First-principles data

At the HSE06@PBE level, the β-NaFeO2-type LiInSe$_2$(010) surface (4.2 Å thick) shows a calculated smallest direct gap of 3.241 eV. In experiments on bulk LiInSe2 (Pna21), the band gap is 2.85 eV.
According to PBE0@PBE, matlockite-type BiOBr has a calculated widest gap near the Fermi level of 3.765 eV and a calculated gap between filled and empty levels of 3.765 eV. Measurements on BiOBr (P4/nmm) find a band gap of 2.65 eV (powder, diffuse-reflectance absorption edge).
At the DFT-LDA level, the theta-Al$_2$O$_3$(001) surface (22.0 Å thick) shows an ionization energy of 6.87 eV.
At the DFT (PBEsol) level, the (11-20) surface of Al3InAsSb3 (R3m) (4.3 Å film) shows an electron affinity of 3.45 eV.
According to vdW-DF, the η-AuSn$_4$(110) surface (Ccce) (8.5 Å thick) (remark: doubtful) has a density of states within about 0.2 eV of the Fermi level of 0.498 states/eV per atom.
According to r2SCAN meta-GGA, ordered PdSe$_{0.75}$S$_{1.25}$ (R3) has a calculated band gap of 0.00 eV.
At the DFT (PBEsol) level, RbBSe$_3$ (P2$_1$/c) shows a volume of 26.3 Å³/atom. Measurements on it find a volume of 26.77 Å³/atom (diffraction).
According to r2SCAN meta-GGA, the (001) surface of rock-salt BaO (Fm-3m) (13.7 Å film) has a surface energy of 0.41 J/m2.
At the DFT-LDA level, As-site S (S$_\text{As}$) in ordered GaAs$_{0.5}$Sb$_{0.5}$ (P3m1) (with 11.1% sulfur) shows a density of states within about 0.4 eV of the Fermi level of 0.140 states/eV per atom.
According to DFT (PBE), ordered Tl$_3$Ta$_{0.5}$Nb$_{0.5}$S$_2$Se$_2$ (Cmm2) has a mean distance from Ta to its 4 nearest neighbours of 2.354 Å.
At the DFT (PBE) level, Si substituting for As in Cu3AsSe4 (I-42m) (1 in 4) shows a substitution energy of -1.14 eV.
At the DFT-LDA level, the (100) surface of Na4ZrCO6 (C2) (9.3 Å film) (remark: doubtful: it includes the strain energy of another functional's geometry) shows a surface energy of 0.52 J/m2.
According to rev-vdW-DF2, the neutral Mo vacancy (V$_\text{Mo}$) in 2H-MoSe$_2$ (Mo-rich limit, 24-atom supercell) has a defect formation energy of 5.07 eV.
According to rSCAN, the neutral Ge vacancy (V$_\text{Ge}$) (next to 3 Ge and 1 Sn) in ordered Sn$_{0.25}$Ge$_{0.75}$ (P6$_3$mc) (Ge-rich limit, 32-atom supercell) (remark: doubtful: it includes the strain energy of another functional's geometry) has a defect formation energy of 2.17 eV.
According to r2SCAN meta-GGA, CaPd$_2$As$_2$ (I4/mmm) has a lattice constant a of 4.302 Å and a lattice constant c of 10.25 Å. In experiments on it, a = 4.299, c = 10.102 Å.
At the DFT (PBEsol) level, the w-BN(11$\bar{2}$0) surface (P6$_3$mc) (11.5 Å thick) (remark: doubtful: it includes the strain energy of another functional's geometry) shows a surface energy of 2.52 J/m2.